| Crystal | Space group | Theory | Result | lab value |
|---|---|---|---|---|
| tetragonal PWO | - | HSE06 hybrid DFT | theoretical smallest valence-to-conduction band separation at the same k-point 4.71 eV; calculated density 8.25 g/cc; energy relative to the most stable decomposition products -53 meV per atom | band gap = 4.7 eV (thermoluminescence and photocurrent), density = 8.46 g/cm³ (given as specific gravity) |
| sodium manganese iron fluoride (NaMnFeF7) | #74 | r²SCAN+U | theoretical smallest valence-to-conduction band separation at the same k-point 2.19 eV | - |
| K2Sr(SO4)2 | R-3m | HSE06 hybrid DFT | theoretical smallest valence-to-conduction band separation at the same k-point 8.05 eV | - |
| alpha-sodium cobalt oxide | - | HSE06 hybrid DFT | theoretical smallest valence-to-conduction band separation at the same k-point 4.23 eV | - |
| mercury palladium oxide (HgPdO2) | #12 | HSE06 hybrid DFT | theoretical smallest valence-to-conduction band separation at the same k-point 2.60 eV; calculated density 9.35 g/cc; energy relative to the most stable decomposition products 42 meV per atom | - |
| cesium iron sulfide (Cs3FeS3) | #176 | r2SCAN meta-GGA | theoretical smallest valence-to-conduction band separation at the same k-point 0.90 eV | - |
| SrMnAsF | P4/nmm | r2SCAN meta-GGA | theoretical smallest valence-to-conduction band separation at the same k-point 1.34 eV | - |
| LuOF | F-43m | HSE06 hybrid DFT | theoretical smallest valence-to-conduction band separation at the same k-point 7.46 eV | - |